{"compound": "AlIn2PdPtRhZr3", "space_group": "Pm, #6", "method": "r2SCAN+rVV10", "remark": "doubtful: it includes the strain energy of another functional's geometry", "enthalpy of formation [eV atom⁻¹]": -0.9}
{"compound": "MoReS3Te", "space_group": "Pmn21, #31", "system": "atomically thin sheet, layer number N = 1", "method": "r2SCAN+D3(BJ)-ATM", "enthalpy of formation [eV atom⁻¹]": -0.5}
{"compound": "TaPd3 intermetallic", "space_group": "Pmmn, #59", "method": "PBEsol", "enthalpy of formation [eV atom⁻¹]": -0.5, "experiment": "TaPd3 (I4/mmm): formation enthalpy = -144.4 kJ/mol, or -0.3742 eV/atom (direct synthesis calorimetry at 1473 K)"}
{"compound": "Hf3Ru4Al", "space_group": "Pmmm", "method": "OFR2", "enthalpy of formation [eV atom⁻¹]": -0.8}
{"compound": "ordered InAs0.8Sb0.2", "space_group": "I-4, #82", "method": "PBEsol", "enthalpy of formation [eV atom⁻¹]": -0.2}
{"compound": "B82-AlZr2", "method": "PBEsol", "enthalpy of formation [eV atom⁻¹]": -0.4}
{"compound": "AgAu4Ca2In6Y4Zn", "space_group": "Imm2, #44", "method": "r2SCAN+SOC", "enthalpy of formation [eV atom⁻¹]": -0.8}
{"compound": "strontium bismuth oxide (SrBi2O4)", "space_group": "C2/m, #12", "method": "MACE-MPA-0+D3(BJ) (machine-learned potential)", "enthalpy of formation [eV atom⁻¹]": -1.9}
{"compound": "SnV2S6", "space_group": "C2/m", "method": "PET-OMat-S (machine-learned potential)", "remark": "doubtful: it includes the strain energy of another functional's geometry", "enthalpy of formation [eV atom⁻¹]": -0.6}
{"compound": "Mg3Ge2", "space_group": "P4/mbm", "method": "LAK", "remark": "doubtful: it includes the strain energy of another functional's geometry", "enthalpy of formation [eV atom⁻¹]": 0.0}
{"compound": "ruthenium cobalt silicide (RuCo4Si5)", "space_group": "Cmmm, #65", "method": "PET-OMat-S (machine-learned potential)", "enthalpy of formation [eV atom⁻¹]": -0.4}
{"compound": "AsCSb2Zr4", "space_group": "P-3m1, #164", "method": "PBEsol", "enthalpy of formation [eV atom⁻¹]": -0.9}
{"compound": "SrRhPdP2", "space_group": "I-4m2", "method": "PBEsol", "enthalpy of formation [eV atom⁻¹]": -0.9}
{"compound": "W2Ru4IrPt intermetallic", "space_group": "Amm2, #38", "method": "SCAN+rVV10", "enthalpy of formation [eV atom⁻¹]": -0.3}
{"compound": "ordered Sn0.25Ge0.5Si0.25S2", "space_group": "P-4, #81", "method": "PBEsol", "enthalpy of formation [eV atom⁻¹]": -0.4}
{"compound": "magnesium osmium oxide (MgOsO4)", "space_group": "Cmmm, #65", "method": "PBEsol", "enthalpy of formation [eV atom⁻¹]": -1.6}
{"compound": "iron titanium silicide (FeTi2Si2)", "space_group": "C2/m, #12", "method": "PET-OMat-S (machine-learned potential)", "enthalpy of formation [eV atom⁻¹]": -0.7}
{"compound": "RaPtBr6", "space_group": "R-3m", "method": "r2SCAN", "enthalpy of formation [eV atom⁻¹]": -1.3}
{"compound": "ordered AlP0.2Sb0.8", "space_group": "Imm2, #44", "method": "PET-MAD-S 1.6 (machine-learned potential)", "enthalpy of formation [eV atom⁻¹]": -0.3}
{"compound": "zirconium molybdenum tungsten oxide (ZrMoWO8)", "space_group": "P3m1, #156", "method": "LDA", "remark": "doubtful: it includes the strain energy of another functional's geometry", "enthalpy of formation [eV atom⁻¹]": -2.7}
{"compound": "W3IrPtAl3 intermetallic", "space_group": "P3, #143", "method": "PBEsol", "enthalpy of formation [eV atom⁻¹]": -0.1}
{"compound": "Fe3Co5Pd2 intermetallic", "space_group": "P3m1, #156", "method": "LDA", "remark": "doubtful: it includes the strain energy of another functional's geometry", "enthalpy of formation [eV atom⁻¹]": 0.2}
{"compound": "vanadium chromium molybdenum germanide (V3Cr6Mo3Ge4)", "space_group": "P1, #1", "method": "MACE-MPA-0 (machine-learned potential)", "enthalpy of formation [eV atom⁻¹]": -0.2}
{"compound": "Ta2NbWC4", "space_group": "R3m", "method": "HSE06", "remark": "doubtful: it includes the strain energy of another functional's geometry", "enthalpy of formation [eV atom⁻¹]": -0.5}
{"compound": "SrMg2Ag2Sn2 intermetallic", "space_group": "R-3m, #166", "method": "PBEsol", "enthalpy of formation [eV atom⁻¹]": -0.4}
{"compound": "magnesium cadmium mercury sulfide (MgCdHg4S6)", "space_group": "Cm, #8", "method": "PBEsol", "enthalpy of formation [eV atom⁻¹]": -0.4}
{"compound": "Ga2GeTe", "space_group": "I-42d", "method": "vdW-DF-C09", "enthalpy of formation [eV atom⁻¹]": -0.2}
{"compound": "Na2Li2PtO4", "space_group": "Cm", "method": "LDA", "remark": "doubtful: it includes the strain energy of another functional's geometry", "enthalpy of formation [eV atom⁻¹]": -1.5}
{"compound": "AgGaP2S6", "space_group": "C2", "method": "r2SCAN+D3(BJ)", "enthalpy of formation [eV atom⁻¹]": -0.5}
{"compound": "molybdenum chromium ruthenium nitride (Mo2CrRuN4)", "space_group": "P3m1, #156", "method": "PBEsol", "enthalpy of formation [eV atom⁻¹]": -0.3}
{"compound": "tantalum niobium vanadium nitride (Ta3Nb2VN3)", "space_group": "Cm, #8", "method": "r2SCAN", "enthalpy of formation [eV atom⁻¹]": -1.0}
{"compound": "TiRuIrAl intermetallic", "space_group": "F-43m, #216", "method": "HSE06", "remark": "doubtful: it includes the strain energy of another functional's geometry", "enthalpy of formation [eV atom⁻¹]": -1.3}